crystal, symmetry, case, functional, remark, result, measured
Hf3ZrO8, "P-42m, No. 111", -, HSE06@PBE, -, "calculated direct gap Eg,dir 6.451 eV", -
Al3GaSb4, "P-43m, No. 215", -1% equibiaxial strain in (001), PBEsol, -, strain-induced change in total energy 1.524 meV per atom; mean in-plane stress σ∥ (positive = tensile) -0.851 GPa, -
CoNi3Al4, "Im-3m, No. 229", +1% equibiaxial strain in (001), AM05, -, calculated electronic band gap 0.00 eV, -
zircon-type ScPO4, -, -, PBE, without LO-TO splitting, maximum zone-center phonon frequency (no LO-TO splitting) 1034 cm^-1, -
AuAg8In2Sb, "Amm2, No. 38", +1.6% equibiaxial strain in (001), MACE-MPA-0 (machine-learned potential), -, strain-induced change in total energy 2.522 meV per atom; mean in-plane stress σ∥ (positive = tensile) 1.297 GPa, -
MnSbTe3, "C2/m, No. 12", -, rev-vdW-DF2, -, heat of formation -0.05 eV per atom, -
Ba2PCl, R-3m, +1.5% uniaxial strain along [1-100], LDA, without LO-TO splitting, maximum zone-center phonon frequency (no LO-TO splitting) 220 cm^-1, -
Ba3Au2O6, "I4/mmm, No. 139", -, MACE-MPA-0 (machine-learned potential), -, atomic volume 17.6 Å³ per atom, -
MoVP2I2, P-6m2, -, HSEsol, doubtful, magnetization M 0.52 μ_B/atom, -
ZnSiO3, "Pnma, No. 62", -, PBE, -, hole effective mass mh* harmonically averaged over directions 2.116 m0; Hill shear modulus 137.2 GPa; aggregate Young's modulus Y (VRH) 345.4 GPa; νH 0.259; longitudinal sound speed in the polycrystalline material 8.788 km s⁻¹, -
infinite-layer SrFeO2, -, ↑↓↑↓ spin stacking of (001) planes, optB88-vdW, -, atomic volume 13.6 Å³ per atom, SrFeO2 (P4/mmm): volume = 13.84 Å³/atom (diffraction)
LiTaO3, Cmcm, -, HSE06@PBE, -, calculated electronic band gap 5.52 eV, LiTaO3 (R3c): band gap = 4.8 eV
wurtzite InP, "P6_3mc, No. 186", "+4.5% strain along the [0001] axis, no transverse cell relaxation", PET-OMat-S (machine-learned potential), without LO-TO splitting, maximum zone-center phonon frequency (no LO-TO splitting) 285 cm^-1, "unstrained InP (zinc blende, F-43m): highest zone-centre phonon = 302 cm⁻¹ (confocal micro-Raman)"
Sn2PbSi, R3m, +2% uniaxial strain along [0001], r²SCAN, -, atomic volume 33.1 Å³ per atom, -
monoclinic NaOH, -, +1.5% equibiaxial strain in (010), PBEsol, -, atomic volume 10.6 Å³ per atom, unstrained NaOH (P21/m): volume = 10.98 Å³/atom (diffraction)
SnO, -, 2D sheet, WC, -, "calculated direct gap Eg,dir 3.185 eV", -
SrMg5EuSi3, "P4mm, No. 99", -, PBE+U, -, lattice constant a 4.476 Å; c-axis length 11.93 Å, -
PbHgS2, "R-3m, No. 166", -, PBEsol+D3(BJ), -, heat of formation -0.42 eV per atom, -
CrGaO3, "R32, No. 155", -, PBE, -, magnetization M 0.00 μ_B/atom, -
AlBNSb, "P-6m2, No. 187", -, PET-MAD-S 1.6+D3(BJ) (machine-learned potential), -, Hill shear modulus 28.37 GPa; aggregate Young's modulus Y (VRH) 74.47 GPa; C11 333.5 GPa; C12 148.1 GPa; C13 4.57 GPa; C33 22.05 GPa, -
ZrGeO4, "Pmn2_1, No. 31", -, PBEsol, -, heat of formation -2.58 eV per atom, -
KLuS2, "R-3m, No. 166", -3% equibiaxial strain in (10-10), PBEsol, -, atomic volume 22.9 Å³ per atom, "unstrained KLuS2 (R-3m): volume = 24.61 Å³/atom (301 K, diffraction)"
FeO, Fm-3m, started as rocksalt, PBE, -, lattice constant a 4.310 Å; crystallographic density Dx 5.962 g/cm3; nearest-neighbor distance averaged over all atoms 2.155 Å; shortest interatomic distance involving Fe 2.155 Å, "a = 4.307 Å (wüstite, actual composition about Fe0.95O), density = 5.7 g/cm³ (wüstite)"
β-Co, -, -, SevenNet-l3i5 (machine-learned potential), -, bulk modulus B 100 GPa, bulk modulus = 187 GPa (fcc)